Calculated properties

## MgTa2Ru3 (P4/mmm)
DFT-r2SCAN results
mean atomic volume: 15.6 Å³ per atom

## AgSnF₅ (C2/c)
DFT-r2SCAN results
mean atomic volume: 16.5 Å³ per atom

## KAgSe (P6₃/mmc)
r2SCAN+rVV10 results
mean atomic volume: 26.4 Å³ per atom
experiment: KAgSe (P4/nmm): volume 25.84 Å³/atom (diffraction)

## Pb3CrO6 (Cmc21)
r2SCAN+rVV10 results
mean atomic volume: 16.9 Å³ per atom

## Cs₄RbKBi₂ (P-6m2)
r2SCAN+rVV10 results
mean atomic volume: 52.8 Å³ per atom

## K3DyY2Se6 (C2/m)
r2SCAN+rVV10 results
mean atomic volume: 28.5 Å³ per atom

## CaCuAl2 (Cmcm)
DFT-r2SCAN results
mean atomic volume: 19.2 Å³ per atom

## RbCuPu₂S₄ (Cmcm)
DFT-r2SCAN results
mean atomic volume: 24.6 Å³ per atom

## BaPd₂Ga₃ (Cmcm)
DFT-r2SCAN results
mean atomic volume: 20.1 Å³ per atom

## C9H12Cl2CuN4 (P-1)
r2SCAN+rVV10 results
mean atomic volume: 10.1 Å³ per atom

## Re₅Co₂P₁₂ (Pnnm)
DFT-r2SCAN results
mean atomic volume: 14.2 Å³ per atom

## Tl2UGeSe4 (P2/m)
r2SCAN+rVV10 results
mean atomic volume: 28.1 Å³ per atom